DFT results

[rev-vdW-DF2] ClSbSe in P6_3mc, no. 186: atomic volume = 28 Å³/atom
[r²SCAN] CSe2 in Cmce, no. 64, at 4.5 GPa: calculated smallest valence-to-conduction band gap at the same k-point = 1.580 eV
[LDA] Al4AsSb3 in P3m1, no. 156: polycrystalline transverse sound velocity = 2.792 km s⁻¹, elastic Debye temperature θD = 308.8 K
[DD-RSH-CAM] AsCs2F6Rb in Fm-3m, no. 225, +1.6% uniaxial strain along [110], other dimensions held: calculated smallest valence-to-conduction band gap at the same k-point = 8.524 eV
[PBEsol] Mg2HfZn3 in P4/mmm: density of states N(E) averaged over approximately EF ± 0.2 eV = 0.370 states/eV per atom, Hill shear modulus = 43.39 GPa, E_VRH = 108.7 GPa, C11 = 105.2 GPa, C12 = 64.37 GPa, C13 = 55.14 GPa
[LDA] CdPtF6 in R-3: atomic volume = 12 Å³/atom; vs experiment: volume = 13.82 Å³/atom (diffraction)
[PBEsol] Au2BaSe4Si in I222, no. 23: formation enthalpy = -0.7 eV per atom
[SCAN] S3SeSn2 in R-3m, no. 166 (remark: doubtful: it includes the strain energy of another functional's geometry): formation energy referenced to the Fd-3m phases of SnS2 and SnSe2 = 2.931 meV per atom
[HISS] AgAuCuIn in I-4m2, no. 119: frequency of the lowest Γ-point optical mode (negative values denote imaginary frequencies) = 93.49 cm-1
[r²SCAN] AgF6Na in R-3, no. 148, +2% uniaxial strain along [1-100], other dimensions held: frequency of the lowest Γ-point optical mode (negative values denote imaginary frequencies) = 88.39 cm-1, mean high-frequency relative permittivity = 2.662, n_avg (long-wavelength limit, mean over directions) = 1.631
[rVV10] Al4S4IClBr2 in P1 (remark: doubtful): harmonic mean of the directional hole effective masses = 1.330 m_0
[HISS] AgSn2 in I4/mcm, no. 140 (remark: doubtful: differences from other cells or methods may come from unequal k-meshes, smearings or other settings): highest Γ-point phonon frequency of the simulation cell = 148.9 cm-1
[HSE06] Si5C in P-6m2: atomic volume = 17 Å³/atom
[HSE06+D3(BJ)] Cl4NaOSb in C2/m, no. 12: atomic volume = 22 Å³/atom
[r²SCAN] InPd6Ta in P4/mmm, no. 123: basal-plane ρe-ph at 300 K = 14.34 μΩ-cm, 300 K lattice-scattering resistivity along c = 15.82 μΩ-cm, electron-phonon coupling strength λ = 0.073, electron MFP at 300 K = 34.84 nm
[PBEsol] SbTe2Y3 in P-3m1, no. 164: formation enthalpy = -1.4 eV per atom